Calculated properties

Ag2NiSn (P4/nmm), Cd substituting for Ag (13-fold site), 25% Cd; r²SCAN; N(E) within ~0.4 eV of E<sub>F</sub> 0.381 states/eV per atom
trigonal Al<sub>3</sub>PAs<sub>2</sub> (P3m1, no. 156), V<sub>Al</sub><sup>0</sup> (next to 3 As and 1 P), supercell size: 24 atoms, reference: pure elements; AM05 (remark: doubtful: it includes the strain energy of another functional's geometry); defect formation enthalpy ΔH<sub>f</sub> 3.95 eV
hexagonal YSi<sub>2</sub>, Ga<sub>Si</sub>, 1 in every 16 substituted; PBEsol; a 4.088 Å; c-axis length 3.883 Å; mean dopant-site bond length (CN = 3) 2.413 Å; change in average atomic volume 0.526 %
orthorhombic TaNb<sub>2</sub>Si<sub>6</sub> (C222, no. 21); r2SCAN+rVV10; N(E) within ~0.4 eV of E<sub>F</sub> 0.304 states/eV per atom
CaPd2Ge2 (I4/mmm), (100) surface, 8.7 Å film; PBE; surface energy γ 0.92 J/m²
tetragonal Sr<sub>2</sub>HfTiO<sub>6</sub> (I4/m, no. 87), (1 0 0)-oriented surface, 11.2 Å thick film; PBE; conduction band minimum below the vacuum level 2.94 eV
trigonal GeSSe (P3m1, no. 156), sheet, 1 monolayer; PBE+D3(BJ); energy of cleavage 0.36 J/m²
trigonal CuInO<sub>2</sub> (P3m1, no. 156), (11-20)-oriented surface, 3.5 Å thick film; PBEsol; ionization energy 4.99 eV
ZrPtSb2Br2 (Pm), sheet, 1 layer; PBE (remark: doubtful: the cells may differ in a second way, such as a distortion that only some of them made, so their differences needn't come from the stated change); N(E) within ~0.2 eV of E<sub>F</sub> 0.563 states/eV per atom
GaVC2 (P63mc); MACE-MPA-0 (machine-learned potential); G<sub>VRH</sub> 61.48 GPa; polycrystalline Young's modulus (Hill) 164.4 GPa; second-order elastic constant C<sub>11</sub> 269.9 GPa; second-order elastic constant C<sub>12</sub> 137.7 GPa; second-order elastic constant C<sub>13</sub> 117.0 GPa; second-order elastic constant C<sub>33</sub> 238.6 GPa
cubic ThB<sub>6</sub> (Pm-3m, no. 221), (3 1 1)-oriented surface, 3.7 Å thick film; PBEsol; surface energy γ 2.44 J/m²
MoRu2Co (P4/mmm), Ti substituting for Mo, 25% Ti; PBE; a 3.780 Å; c-axis length 3.742 Å; mean dopant-site bond length (CN = 12) 2.677 Å; change in average atomic volume -0.065 %
NiMoP2 (P63/mmc), neutral P vacancy, 32-atom cell, from the pure elements; PET-MAD-S 1.6 (machine-learned potential); defect formation enthalpy ΔH<sub>f</sub> 1.97 eV
monoclinic TaWS<sub>2</sub>Te<sub>2</sub> (Cm, no. 8), sheet, 1 monolayer; vdW-DF-cx (remark: doubtful); electron work function 5.62 eV
ilmenite-type LiAsO3 (R-3), Cl substituting for O, 1 in 24; LDA; cell spin magnetic moment 1 Bohr magnetons; maximum local spin moment 0.257 Bohr magnetons
hexagonal BN (P-6m2, no. 187); rVV10; volume 9.1 Å3/atom [observed: BN (F-43m): volume 5.91 Å³/atom (diffraction)]
tetragonal ordered Sn<sub>0.5</sub>Ge<sub>0.5</sub>O<sub>2</sub> (P-42<sub>1</sub>m, no. 113), (1 0 0)-oriented surface, 7.0 Å thick film; PBE; surface energy γ 0.89 J/m²
beta-GaTe, sheet, 1 monolayer; PBEsol+D3(BJ); computed minimum vertical band gap 1.898 eV [observed: GaTe (P63/mmc): smallest direct gap 1.45 eV (film, optical transmission)]
orthorhombic V<sub>2</sub>FeCo<sub>5</sub>N<sub>2</sub> (Fmmm, no. 69); PBEsol; volume 10.2 Å3/atom
Ag2AlInO4 (P-31m); HSEsol (remark: doubtful: it includes the strain energy of another functional's geometry); excess enthalpy over a mechanical mixture of P63/mmc AgInO<sub>2</sub> and P63/mmc AgAlO<sub>2</sub> 42.33 meV per atom
monoclinic ordered Ga<sub>0.25</sub>Al<sub>0.75</sub>Sb (Pm, no. 6); PET-MAD-S 1.6 (machine-learned potential); G<sub>VRH</sub> 28.10 GPa; polycrystalline Young's modulus (Hill) 71.22 GPa; Poisson's ratio (Voigt–Reuss–Hill average) 0.267; Vickers hardness predicted by an empirical model 4.243 GPa; longitudinal acoustic velocity (polycrystalline average) 4.432 km/s; v<sub>t</sub> (polycrystal) 2.498 km/s
InGaAl2P4(010) surface (Cm), 7.9-Å-thick slab; HSE06@PBE; computed minimum vertical band gap 2.390 eV
tetragonal Cu<sub>2</sub>AlGaS<sub>4</sub> (I-4, no. 82); SCAN (remark: doubtful: it includes the strain energy of another functional's geometry); excess enthalpy over a mechanical mixture of I-42d CuAlS<sub>2</sub> and I-42d CuGaS<sub>2</sub> 1.253 meV per atom
ilmenite KSbO<sub>3</sub>; PBE; electron effective mass 0.45 m_0